Simulation summary

Crystal & Symmetry & Method & V/N [A^3/atom] & experimental value \\
\hline
SnMn$_{2}$W & #225 & PET-OMat-S (machine-learned potential) & 14.2 & volume 15.75 Å³/atom (diffraction) \\
bcc Fe & #229 & PBEsol & 10.8 & volume 11.78 Å³/atom (diffraction) \\
Ga2AlAs3 & Imm2 & PBEsol & 23.0 & - \\
zinc-blende SiGe & #216 & GFN1-xTB (tight binding) & 23.1 & - \\
paraguanajuatite (Bi$_{2}$Se$_{3}$) & - & r2SCAN+D3(BJ) & 29.0 & volume 28.38 Å³/atom (diffraction) \\
Sn$_{3}$PbO$_{8}$ & #65 & SevenNet-0+D3(BJ) (machine-learned potential) & 12.9 & - \\
Al$_{8}$Cu$_{4}$NiCoPt$_{2}$ & #42 & MACE-MPA-0 (machine-learned potential) & 13.2 & - \\
MoWTe$_{2}$Se$_{2}$ & #6 & PBE+D3(BJ) & 22.0 & - \\
chalcopyrite GaAgSe$_{2}$ & - & MACE-MPA-0 (machine-learned potential) & 25.8 & volume 24.26 Å³/atom (diffraction) \\
SnPb$_{2}$Se$_{2}$Te & #44 & PBEsol & 29.2 & - \\
face-centered cubic Co & - & PBE & 10.9 & volume 11.17 Å³/atom (diffraction) \\
WGe$_{2}$ & #139 & PET-OMat-S (machine-learned potential) & 15.4 & - \\
GeSi$_{3}$O$_{8}$ & #5 & SevenNet-0 (machine-learned potential) & 15.4 & - \\
Co$_{2}$Mn & #164 & MEAM (force field) & 11.3 & - \\
K2TiF6 & P-3m1 & PET-MAD-S 1.6 (machine-learned potential) & 14.4 & volume 14.63 Å³/atom (diffraction) \\
GaCsTeS & #9 & PET-OMat-S+D3(BJ) (machine-learned potential) & 35.5 & - \\